crystal; space group; case; method; remark; vacuum work function [eV]; lab value
Hf2ZnIn; -; (110) film, about 8 Å thick, with Mg for the outermost In; DFT (PBEsol); -; 4.0; -
Al(110); I4/mmm; 22.0 Å slab; DFT (PBEsol); -; 4.3; Al (fcc, Fm-3m): work function 4.28 eV ((110) face)
Ni4Cu; I4/m; (110) surface, 3.9 Å film; hybrid DFT (HSE06); doubtful; 4.0; -
CGe4Sn(100); I-4m2; d_slab = 7.6 Å, hydrogen termination; PBEsol+D3(BJ); -; 4.0; -
LaPdGaAl2; -; (100) film, about 9 Å thick ({100} on the underlying tetragonal axes); hybrid DFT (HSE06); -; 3.9; -
La4Sn3Y(101); I4/mcm; 11.1 Å slab; DFT (r2SCAN); -; 3.0; -
FeCoPd4; P4/mmm; (110) surface, 7.6 Å film; GAM; -; 4.6; -
Ga5MoSc2(100); I4mm; 12.3 Å slab; DFT (PBEsol); -; 4.4; -
Ag2Co2Cu; -; (001)-cut slab, approximately 11 Å thick, indexed in the ordered unit cell, with Ni on the outermost Ag sites; DFT (r2SCAN); -; 4.6; -
Se10Sn3Ti2; C2/m; two-dimensional crystal, 1L; DFT-LDA; -; 6.1; -
Nb2Ru; P-3m1; (10-10) surface, 15.6 Å film; MS1; -; 3.8; -
MoV10(001); C2/m; 11.2 Å slab; DFT (PBEsol); -; 3.9; -
B12Np(001); Fm-3m; 3.7 Å slab; DFT (r2SCAN); -; 5.9; -
BIn2Sb3(100); I-4m2; 8.5 Å slab; r²SCAN+SOC; -; 4.3; -
Mn2ZrGe2; I4/mmm; (100) surface, 5.6 Å film; DFT (PBEsol); -; 4.4; -
CrLaSe3(010); Pnma; 7.9 Å slab; SOGGA; -; 4.4; -
NbTaTi3; -; (110)-cut slab, approximately 10 Å thick, indexed in the ordered unit cell, with Sc on the outermost Nb sites; DFT (PBEsol); -; 3.4; -
AuAgBiSe3; P21/m; (010) surface, 6.1 Å film; hybrid DFT (HSE06); -; 4.9; -
Pd2SnTi2(0001); R-3m; 4.7 Å slab; DFT (PBEsol); -; 4.4; -
BaPdSn3(100); I4mm; 7.3 Å slab; vdW-DF-cx; -; 3.4; -
NbSc2Zn(110); P4/mmm; 8.7 Å slab; r²SCAN+SOC; -; 3.8; -
TiWB2; Amm2; (110) surface, 4.4 Å film; DFT (r2SCAN); -; 4.5; -
FeGaPt3(010); C2/c; 7.2 Å slab; hybrid DFT (HSE06); -; 5.0; -
PtTe5(100); P2/m; 5.1 Å slab; DFT (r2SCAN); doubtful; 5.1; -
AgCu4(101); P4/mmm; 10.6 Å slab; r²SCAN+SOC; -; 4.4; -
BiLuO2(11-20); R-3m; 5.1 Å slab; vdW-DF-cx; -; 3.0; -
orthorhombic B2Ru(100); -; 8.6 Å slab; DFT (PBEsol); -; 5.1; -
NbSbSi(100); P4/nmm; 9.1 Å slab; DFT (r2SCAN); -; 4.4; -
GeTiTe3; -; I substituting for Te in a sheet, 1 in 24; DFT (r2SCAN); doubtful: the cells may be in different spin or electronic states, so their differences needn't come from the stated change; 4.5; -
Nb2PtS6; C2/m; two-dimensional crystal, 1L; TM; doubtful; 5.6; -
RhTa4; -; (110)-cut slab, t_film ≈ 10 Å, surface ∥ parent {310}_cubic; TASK; -; 3.6; -
LuPb2(101); I4/mmm; 10.9 Å slab; PBEsol+D3(BJ); -; 3.8; -